First-principles data

Within PBEsol+DMFT, V2Sn3S3Se7 (space group P3m1) is found to have a largest long-lived d-shell local moment in the paramagnetic state of 1.401 μ_B, a largest instantaneous d-electron local moment of 2.086 μ_B and a mass enhancement m*/m of 2.184.
Within MACE-MPA-0 (machine-learned potential), MnCuGa2 (space group P4/mmm) is found to have an elastic stiffness constant C44 of 40.67 GPa, a Poisson's ratio (Hill) of 0.356, an isotropic aggregate VP of 4.435 km/s, a polycrystalline transverse sound velocity of 2.096 km/s and a Debye temperature ΘD from the average sound velocity of 293.7 K.
Within PET-OMAD-S (machine-learned potential), Rh5Cu2 (space group Immm) (-2.4% strain applied along the [001] axis) is found to have a mean atomic volume of 12.8 Å³/atom.
Ca3SnHf2O9 (space group P4/mmm) (at 1.5 GPa) was studied in GGA-PBEsol, where its hole conductivity effective mass (directional harmonic mean) equals 1.320 m_e.
Cu3SeF8 (space group C222) was studied in MS1, where its magnetization M equals 0.08 Bohr magnetons per atom.
TiMnO4 (space group P21/c) was studied in PBEsol+DMFT, where its largest long-lived d-shell local moment in the paramagnetic state equals 2.931 μ_B and its largest instantaneous d-electron local moment equals 3.137 μ_B.
Within HSE06, LiLa2RuO6 (space group C2/m) (-3.6% equibiaxial strain in (001), other strain components zero) is found to have a magnetization M of 0.30 Bohr magnetons per atom.
Within SevenNet-l3i5 (machine-learned potential), Y2InC (space group P63/mmc) is found to have a mean atomic volume of 22.6 Å³/atom.
Within HSE06, VNi2 (space group I4/mmm) is found to have an elastic stiffness constant C13 of 157.6 GPa, an elastic stiffness constant C33 of 394.1 GPa, an elastic stiffness constant C44 of 94.06 GPa and a Poisson's ratio (Hill) of 0.349.
A two-dimensional crystal of indium monoselenide (uniaxially strained by -0.8% along a shortest lattice vector) was studied in PBEsol+D3(BJ), where its IP equals 6.08 eV.
Within TASK, C14H18Ag2Cl4N2 (space group C2/m) (remark: doubtful) is found to have a hole conductivity effective mass (directional harmonic mean) of 7.124 m_e.
In experiments on unstrained Cu2HgGeS4 (I-42m), the volume is 19.84 Å³/atom (diffraction). stannite Cu2HgGeS4 (space group I-42m) (biaxially strained by -1% in the (100) plane) was studied in PET-OMat-S (machine-learned potential), where its mean atomic volume equals 20.3 Å³/atom.
Within GGA-PBEsol, SrAgAl3Ga3 (space group P4mm) (remark: doubtful) is found to have a DOS within ~0.2 eV of EF of 0.246 states/eV per atom.
RbTaP2O8 (space group C2/m) (+1.5% uniaxial deformation along [001], cell otherwise fixed) was studied in HSE06 (remark: doubtful), where its hole conductivity effective mass (directional harmonic mean) equals 3.644 m_e.
Within r²SCAN, Fe5Ge (space group P4/mmm) is found to have a theoretical energy gap of 0.00 eV.
rhombohedral LaFeO3 (space group R-3c) (+2% uniaxial strain along [11-20], other dimensions held) was studied in PBEsol+DMFT, where its largest long-lived d-shell local moment in the paramagnetic state equals 4.655 μ_B and its largest instantaneous d-electron local moment equals 4.686 μ_B.
When SrTiO3 (Pm-3m) is measured, the volume is 11.91 Å³/atom (diffraction). cubic SrTiO3 (space group Pm-3m) was studied in GGA-PBEsol, where its mean atomic volume equals 11.8 Å³/atom.
Ba2Au3 (space group R-3m) was studied in GGA-PBEsol, where its mean atomic volume equals 30.4 Å³/atom.
Within GGA-PBEsol, RbSeO4 (space group P-1) is found to have a theoretical density of 3.365 g/cm^3, a mean distance to the closest neighbouring atom of 1.808 Å, a lattice constant a of 5.437 Å, a unit cell dimension b of 6.083 Å, a unit cell dimension c of 7.415 Å and a Rb-site bond length averaged over the 6 nearest neighbours of 2.895 Å.
Within r²SCAN, Pb2ZnS3 (space group I4/mmm) is found to have a theoretical density of 6.542 g/cm^3, a mean distance to the closest neighbouring atom of 2.476 Å, a lattice constant a of 4.148 Å, a unit cell dimension c of 16.99 Å and a Zn-site bond length averaged over the 6 nearest neighbours of 2.724 Å.
Within PET-OMat-S (machine-learned potential), RePd6Au2 (space group C2/m) (+1% equibiaxial strain in (010), other strain components zero) is found to have a strain energy Es of 3.540 meV/atom and a mean in-plane stress σ∥ (positive = tensile) of 3.567 GPa.
La2LuNi9 (space group R-3m) was studied in GGA-PBEsol, where its mean atomic volume equals 14.2 Å³/atom.
Experimentally, MnMoO4 (C2/m) has a volume of 14.23 Å³/atom (diffraction). wolframite-type manganese molybdate was studied in r²SCAN, where its mean atomic volume equals 11.3 Å³/atom.
Within PET-OMAD-S (machine-learned potential), ZnS (space group P3m1) (-2.4% biaxial strain in the (11-20) plane) is found to have a strain energy Es of 9.452 meV/atom and a mean in-plane stress σ∥ (positive = tensile) of -3.284 GPa.
Within SevenNet-l3i5 (machine-learned potential), Al4Zr3C6 (space group R-3m) is found to have a formation energy per atom of -0.48 eV per atom.
Within r2SCAN-L, AlSiO3 (space group P-31m) (+1.5% equibiaxial strain in (0001), other strain components zero) is found to have a hole conductivity effective mass (directional harmonic mean) of 0.904 m_e, a strain energy Es of 6.108 meV/atom and a mean in-plane stress σ∥ (positive = tensile) of 6.761 GPa.
Within HISS, BaSrHf2O6 (space group R3m) is found to have an electron effective mass of 0.46 m_e.
Within SevenNet-0 (machine-learned potential), FeAg8 (space group I4/mmm) is found to have a K0 of 94 GPa.
Within GGA-PBEsol, BaAuP (space group I-4m2) (on the lattice of SrAuP) is found to have a mean distance to the closest neighbouring atom of 2.667 Å and a Ba-site bond length averaged over the 12 nearest neighbours of 3.268 Å.
In2Al4N3As3 (space group P3m1) (+4.5% shear, axes [0001] and [1-100]) was studied in GGA-PBEsol, where its DOS within ~0.4 eV of EF equals 0.123 states/eV per atom, its strain energy Es equals 3.017 meV/atom and its shear stress component equals 1.296 GPa.
BaPbBr (space group R-3m) was studied in HSE06+D3(BJ), where its mean atomic volume equals 35.8 Å³/atom.
C10H4Cl5NO2S (space group P-1) (-3% uniaxial deformation along [001], cell otherwise fixed) was studied in rVV10, where its theoretical energy gap equals 1.94 eV.